EuCuScTe3 [Cmcm] was studied in the free ion's multiplets, where its effective magnetic moment of the free f ion at 300 K equals 7.9 μB. Ac₂RbAsS₂ [P-3m1] was studied in r2SCAN+rVV10, where its density equals 5.74 g/cm3, its formation energy with respect to competing phases equals 4 meV per atom and its cohesive energy equals 5.00 eV per atom. Be₂ZnN₂ [I-4m2] was studied in BEEF-vdW, where its magnetization M equals 0.00 μ_B/atom. TiLuO₃ [R3c] was studied in DFT (r2SCAN), where its E_form equals -3.45 eV per atom. Within r2SCAN+rVV10, KN₃ [P4/mmm] is found to have a calculated smallest valence-to-conduction band separation at the same k-point of 4.02 eV. Within DFT (r2SCAN), Pb₂Pd₃S₂ [Pmmn] is found to have a cell volume per atom of 20.9 Å3/atom. Rh₂CsP₂ [I4/mmm] was studied in DFT (PBE), where its magnetization M equals 0.00 μ_B/atom. Within r2SCANh, Li₇N₂Cl [P-3m1] is found to have an E_form of -0.68 eV per atom. MnNiCl₄ [Imma] was studied in DFT (PBE), where its density equals 3.12 g/cm3, its formation energy with respect to competing phases equals 20 meV per atom and its cohesive energy equals 3.27 eV per atom. PtPdCr₂ [P4/mmm] was studied in DFT (PBE), where its E_form equals -0.18 eV per atom. Within DFT (r2SCAN), Sn₃U [Pm-3m] is found to have an E_form of -0.25 eV per atom. Experiment gives it a formation enthalpy of -96.6 kJ/mol (298 K). Fe2TiO5 [Cmcm] was studied in DFT (PBE), where its cell volume per atom equals 11.6 Å3/atom. Measurements on Fe2TiO5 (Cmcm) find a volume of 11.32 Å³/atom (diffraction). Within r2SCAN+rVV10, CuNa₄O₄ [I4/m] (remark: the magnetic order is undecided) is found to have a maximum local magnetic moment of 0.23 μB, a net magnetization of 0.10 T and an energy advantage of parallel spin alignment over the best alternative arrangement of 0.8 meV per magnetic atom. RbBiCo2O6 [P312] (no spin) was studied in r2SCAN+rVV10, where its E_form equals -1.35 eV per atom. Within DFT (r2SCAN), Sn₂Mn₆B [P-3m1] is found to have a density of 7.09 g/cm3, a formation energy with respect to competing phases of 79 meV per atom, a cohesive energy of 3.63 eV per atom and a density of states at the Fermi level of 0.50 per eV per atom. HfNF [P4/nmm] was studied in DFT (r2SCAN), where its cell volume per atom equals 10.1 Å3/atom.